Computed values

| formula | space group | system | functional | remark | result | measured |
|---|---|---|---|---|---|---|
| wurtzite cadmium(II) selenide | - | - | LDA | without LO-TO splitting | ω_max(Γ) 201 cm⁻¹ | - |
| trigonal Ga2AlAs3 | P3m1, no. 156 | - | HSE06 | - | calculated band gap 1.21 eV | - |
| cubic cesium lead tribromide | Pm-3m, no. 221 | +2.25% shear deformation between [001] and [110] | LAK | - | directional harmonic mean hole mass ⟨1/mh*⟩⁻¹ 0.220 m_e; strain-induced change in total energy 0.279 meV per atom; shear component of the stress tensor 0.090 GPa | unstrained CsPbBr3 (Pnma): hole mass 0.26 m_e (angle-resolved photoelectron spectroscopy) |
| monoclinic Cd2Ge2P3Cl3 | C2/m, no. 12 | - | optB88-vdW | - | N(E) within ~0.2 eV of EF 0.289 states/eV per atom | - |
| monoclinic ordered Ge0.5Si2.5N4 | Pm, no. 6 | - | PW91 | - | electron effective mass m* 0.47 m_e | - |
| cadmium(II) iodide | - | two-dimensional crystal | HSE06 | - | calculated minimum vertical band gap 3.739 eV | - |
| trigonal ordered GaSe0.75S0.25 | P3m1, no. 156 | under uniaxial strain of -1% in the [1-100] direction | PBE+D3(BJ) | - | mean strain normal to the load axis 0.250 % | - |
| tetragonal TiCo2Al | P4/mmm, no. 123 | - | PBE | - | N(E) within ~0.2 eV of EF 0.568 states/eV per atom; ⟨vF⟩ 2.975 10⁵ m/s; DOS spin polarization near EF 31.90 %; maximum site-projected spin moment 0.469 μ_B | TiCo2Al (Fm-3m): ordered moment 0.35 μB (for Co) |
| zincblende hafnium monocarbide | - | - | PET-OMAD-S (machine-learned potential) | - | V/N 15.6 A^3/atom | - |
| rhombohedral ordered MgS0.2Te0.8 | R3m, no. 160 | - | LAK | - | directional harmonic mean hole mass ⟨1/mh*⟩⁻¹ 0.564 m_e | - |
| hexagonal RhBi | P63/mmc, no. 194 | in the unit cell of PtBi | PBEsol | - | calculated band gap 0.00 eV | unstrained RhBi (B8_1, P63/mmc): band gap 0 eV (a metal, no gap) |
| zinc-blende CdTe | F-43m | - | HSE03 | - | calculated minimum vertical band gap 1.363 eV | band gap 1.4 eV (298 K, direct) |